DFT results

MgScPt4Si2 in Amm2 by PET-OMAD-S (machine-learned potential) → atomic volume 15 Å³/atom
In3Se2S in P3m1, under 3 GPa by HSE06+D3 → atomic volume 26 Å³/atom
ordered Sc2P0.5As0.5Bi in Imma, 62% unlike-species pairs, C2/m ordering by r2SCAN → atomic volume 23 Å³/atom
Fe5GaIn2 in P4/mmm, under 5 GPa by r2SCAN → atomic volume 14 Å³/atom
UFe2Si2 in I4/mmm, biaxial ε∥ = +2.25%, (001) plane by SevenNet-l3i5 (machine-learned potential) → atomic volume 15 Å³/atom
CaPbF6 in R-3 by r2SCAN+D3(BJ) → atomic volume 12 Å³/atom
La2CdO4 in Cmce by SevenNet-0 (machine-learned potential) → atomic volume 17 Å³/atom
PdCu2Si in I-4m2 by PET-OMat-S (machine-learned potential) → atomic volume 13 Å³/atom
LuScB2O6 in R-3 by PET-OMat-S (machine-learned potential) → atomic volume 11 Å³/atom
HgAlN3O6 in R3 by HSE06 → atomic volume 22 Å³/atom
NiCu6 in C2/m by r2SCAN+rVV10 → atomic volume 11 Å³/atom
SiC in P3m1 by non-SCC DFTB (tight binding) → atomic volume 11 Å³/atom; vs experimental value: SiC (R3m): volume = 10.36 Å³/atom (diffraction)